Simulation summary

Within MACE-MPA-0 (machine-learned potential), Na2Mn2AsSb [No. 99] (remark: not the ground state; doubtful: it relaxed to a cell whose proportions differ from the given one's by over 8%) is found to have a volume of 22 Å³ per atom.

K2LiFeO3 [No. 67] was studied in PBE+U, where its volume equals 15 Å³ per atom.

NaLi5P2 [No. 156] was studied in PET-OMat-S+D3(BJ) (machine-learned potential), where its volume equals 15 Å³ per atom.

In3GaN4 [No. 156] ((0001)-plane biaxial strain: +1%) was studied in PBE, where its volume equals 15 Å³ per atom.

GeSi2O6 [No. 21] (uniaxial strain ∥ [001]: +1.6%) was studied in rigid-ion Morse (force field), where its volume equals 15 Å³ per atom.

Within r2SCAN, CuIn2GeO6 [P-6m2] (+1.2% biaxial strain in the (0001) plane) is found to have a volume of 12 Å³ per atom.

W2SeTe3 [P3m1] (-1.2% uniaxial strain along [11-20]) was studied in LDA, where its volume equals 23 Å³ per atom.

In2GaAlS6 [No. 187] (3 GPa) was studied in PET-MAD-S 1.6+D3(BJ) (machine-learned potential), where its volume equals 20 Å³ per atom.

CdSnMgO3 [P4mm] (at 4 GPa) was studied in PBE+D3(BJ), where its volume equals 13 Å³ per atom.

Measurements on LiBiF6 (R-3) find a volume of 13.55 Å³/atom (diffraction). Within PBEsol, LiBiF6 [No. 148] is found to have a volume of 14 Å³ per atom.

Experimentally, CrVO4 (Cmcm) has a volume of 11.38 Å³/atom (diffraction). CrVO4 [No. 109] was studied in SevenNet-0 (machine-learned potential), where its volume equals 10 Å³ per atom.

When ZnTe (F-43m) is measured, the volume is 28.08 Å³/atom (diffraction). ZnTe [F-43m] was studied in LDA, where its volume equals 27 Å³ per atom.